* silicon monosulfide, neutral Va_Si in a sheet, 48-atom cell: DFT-HSE06 theoretical widest gap near the Fermi level 1.143 eV, theoretical gap between filled and empty levels 1.143 eV
* Cu2ZnSnS4 (I-4), Pd substituting for Zn, 1 in 4: DFT-HSE06 theoretical widest gap near the Fermi level 0.637 eV, theoretical gap between filled and empty levels 0.000 eV, largest spin moment on one atom 0.001 μB
* cubic zinc telluride, As_Zn, 1 in 27: r2SCAN0 theoretical widest gap near the Fermi level 1.290 eV, largest spin moment on one atom 0.242 μB; vs observed: undoped ZnTe (F-43m): band gap 2.3 eV (300 K)
* Ga3PAs2 (C2221, No. 20): HISS theoretical widest gap near the Fermi level 2.225 eV, theoretical gap between filled and empty levels 2.225 eV
* germanium(IV) sulfide (I-42d, No. 122), Nb_Ge, 1 in 10: GW (G0W0@HSE06) (remark: doubtful) theoretical widest gap near the Fermi level 1.998 eV; vs observed: undoped GeS2 (phase not stated): band gap 3.4 eV
* Ag3PS4 (Pmn21): DFT (LDA) theoretical widest gap near the Fermi level 0.856 eV, theoretical gap between filled and empty levels 0.856 eV; vs observed: band gap 2.43 eV (powder, diffuse reflectance)
* Ag2CdSnS3Se (Cm), Cl substituting for S (site 1 of 2), 8.33% Cl: DFT-HSE06 (remark: doubtful) theoretical widest gap near the Fermi level 0.646 eV
* Sn3HfS4Se4 (P3m1, No. 156): rev-vdW-DF2 theoretical widest gap near the Fermi level 0.503 eV, theoretical gap between filled and empty levels 0.503 eV
* wurtz-stannite HgCu2SiSe4, Fe_Si, 1 in 4: DFT-HSE06 theoretical widest gap near the Fermi level 0.811 eV, theoretical gap between filled and empty levels 0.000 eV, net spin moment of the cell 4 μB, largest spin moment on one atom 3.726 μB
* AlAsSe3 (C2/m, No. 12), neutral Va_Al, 30-atom cell: HSE06+D3(BJ) (remark: doubtful: a hybrid seldom loses a moment, so this one has probably kept a false state from its start) theoretical widest gap near the Fermi level 1.432 eV, theoretical gap between filled and empty levels 0.000 eV, net spin moment of the cell 0.000 μB, largest spin moment on one atom 0.001 μB
* Li5AuO4 (C2/m), S substituting for O, 1 in 16: DD-PBE0 theoretical widest gap near the Fermi level 4.553 eV, theoretical gap between filled and empty levels 4.553 eV
* ZnBa2O3 (C2/c, No. 15), Cs_Ba (site 1 of 2), 1 in 8: DFT-HSE06 theoretical widest gap near the Fermi level 4.277 eV, theoretical gap between filled and empty levels 0.000 eV